Q: What does r2SCAN meta-GGA give for thio-LISICON Li4GeS4?
A: The calculated least direct gap is 3.03 eV.
In the lab, it shows a band gap of 4.13 eV (orthorhombic).

Task: estimate the revPBE result for TlGaTe2 (space group I4/mcm).
Answer: lattice constant a 8.838 Å and lattice constant c 7.022 Å
As measured, it has a = 8.43, c = 6.858 Å (TlSe type, 298 K, X-ray powder diffraction).

Task: estimate the r2SCANh result for Al2CuO4 (space group Fd-3m, no. 227).
Answer: lattice constant a 8.060 Å
Experimentally, it has a = 8.076 Å (powder XRD).

Q: What does HSE06, corrected for spin-orbit coupling give for Li2PbGeS4 (space group I-42m)?
A: The calculated least direct gap is 2.20 eV.

Q: What does B3LYP give for orthorhombic FeLaO3 (space group Pnma, no. 62) (lattice parameters and atomic positions from r2SCAN+U)?
A: The calculated band gap is 3.57 eV.

Q: What does B3LYP give for Y2Mo4O15 (space group P21/c)?
A: The calculated least direct gap is 5.24 eV.

Task: estimate the vdW-DF2 result for cubic Laves phase LuAl2 (space group Fd-3m).
Answer: energy of formation -0.46 eV/atom

Task: estimate the r2SCAN+D3 result for hexagonal Ce2O3.
Answer: spin moment of Ce 0.90 μB

Q: What does B3LYP give for GaAs?
A: The bulk modulus is 62 GPa.
Experimentally, it has a bulk modulus of 78.4 GPa (zincblende).

Q: What does revPBE give for bixbyite Lu2O3?
A: The elastic constant C33 is 219 GPa, the elastic constant C44 is 73.8 GPa and the elastic constant C66 is 73.8 GPa.

Task: estimate the PBE+U result for monoclinic NiP2 (space group C2/c, no. 15).
Answer: lattice constant a 6.560 Å, lattice constant b 5.617 Å, lattice constant c 5.649 Å and cell angle β 119.19 degrees
In experiments on it, a = 6.374, b = 5.616, c = 5.629 Å (single crystal, 100 K, single-crystal X-ray diffraction, on the paper's own axes).

Task: estimate the AM05 result for TbB4 (space group P4/mbm, no. 127).
Answer: isotropic shear modulus 151 GPa, isotropic Young's modulus 357 GPa, isotropic Poisson's ratio 0.183, elastic constant C11 462 GPa, elastic constant C12 84.2 GPa and elastic constant C13 37.2 GPa

Task: estimate the r2SCANh result for GaF3 (space group R-3c).
Answer: lattice constant a 4.928 Å and lattice constant c 13.069 Å
In experiments on it, a = 5.012, c = 12.99 Å (293 K, diffraction).

Task: estimate the r2SCAN0 result for V2Ta Laves phase (space group Fd-3m, no. 227).
Answer: bulk modulus 202 GPa
Experiment gives V2Ta (Fd-3m) a bulk modulus of 200 GPa (C15, at low temperatures).

Task: estimate the r2SCAN meta-GGA result for HoPO4 (space group I41/amd) (remark: the highest of several in any direction).
Answer: LO phonon at Γ 1185 cm⁻¹

Task: estimate the r2SCAN0 result for antifluorite Li2S.
Answer: lattice constant a 5.671 Å
In the lab, it shows a = 5.71 Å (fluorite, X-ray diffraction).

Task: estimate the r2SCANh result for scheelite ZrGeO4.
Answer: lattice constant a 4.860 Å and lattice constant c 10.561 Å
In experiments on ZrGeO4 (I41/a), a = 4.866, c = 10.55 Å (X-ray diffraction).

Task: estimate the DFT-LDA result for Na2B8O13 (space group P2_1/c, no. 14).
Answer: lattice constant a 8.246 Å, lattice constant b 17.544 Å, lattice constant c 6.407 Å and cell angle β 100.13 degrees

Q: What does PBE+U give for CeMoO4Cl (space group Pc)?
A: The calculated band gap is 0.18 eV.

Q: What does HSEsol give for anti-CdCl2-type Y2C?
A: The lattice constant a is 3.582 Å and the lattice constant c is 18.259 Å.
Experiment gives Y2C (R-3m) a = 3.616, c = 17.965 Å.

Q: What does revPBE+D3 give for B3 AlP (remark: of the electrons alone, at long wavelengths)?
A: The refractive index is 2.82 and the birefringence is 0.000.
Measurements on it find a refractive index of 3 (zincblende, 298 K).

Q: What does PBE0 give for cubanite (Fe2CuS3) (space group Pnma, no. 62)?
A: The calculated band gap is 2.61 eV.

Q: What does HSE06+D3 give for rock-salt EuTe (space group Fm-3m, no. 225)?
A: The elastic constant C33 is 110 GPa, the elastic constant C44 is 16.1 GPa and the elastic constant C66 is 16.1 GPa.
As measured, it has a C44 of 16.3 GPa (single crystal, 77.6 K, ultrasonic velocities).

Q: What does BLYP give for TbPO4 (space group I41/amd) (remark: 4f levels left out)?
A: The calculated band gap is 5.77 eV.

Task: estimate the HSEsol result for brucite MgO2H2 (space group P-3m1, no. 164) (remark: the highest polar mode's).
Answer: TO phonon at Γ 3864 cm⁻¹

Q: What does HSEsol give for rock-salt YbAs?
A: The lattice constant a is 5.729 Å.
Experiment gives YbAs (Fm-3m) a = 5.698 Å (NaCl type).

Task: estimate the rev-vdW-DF2 result for BiAgCs2Br6 (space group Fm-3m, no. 225).
Answer: lattice constant a 11.291 Å
As measured, BiAgCs2Br6 (Fm-3m) has a = 11.27 Å (cubic double perovskite, single crystal, single-crystal X-ray diffraction).

Q: What does PBE+D3 give for NaCl-type KI?
A: The isotropic shear modulus is 6.48 GPa, the isotropic Young's modulus is 16.7 GPa, the isotropic Poisson's ratio is 0.287, the elastic constant C11 is 33.6 GPa, the elastic constant C12 is 2.8 GPa and the elastic constant C13 is 2.8 GPa.
When KI (Fm-3m) is measured, the shear modulus is 5.97 GPa (rock salt, single crystal, 295 K, Hill average of single-crystal constants, ultrasonic pulse), the Young's modulus is 14 GPa, the Poisson's ratio is 0.29 (NaCl structure, polycrystal, 298 K, Voigt-Reuss-Hill average of single-crystal constants, from single-crystal elastic constants), the C11 is 26.7 GPa (adiabatic) and the C12 is 4.5 GPa (NaCl type, single crystal, 298 K).

Task: estimate the optB86b-vdW result for Cs2ZnGe3Te8 (space group P212121).
Answer: energy of formation -0.40 eV/atom

Q: What does BLYP give for calcite-type FeBO3?
A: The energy of formation is -1.89 eV/atom.

Task: estimate the HSEsol result for InYBa2Te5 (space group Cmc2_1, no. 36).
Answer: calculated least direct gap 1.38 eV
Measurements on InYBa2Te5 (Cmc21) find a band gap of 1.36 eV (powder, diffuse reflectance).

Task: estimate the B3LYP result for VRu2Ge (space group Fm-3m, no. 225).
Answer: spin moment of V 1.09 μB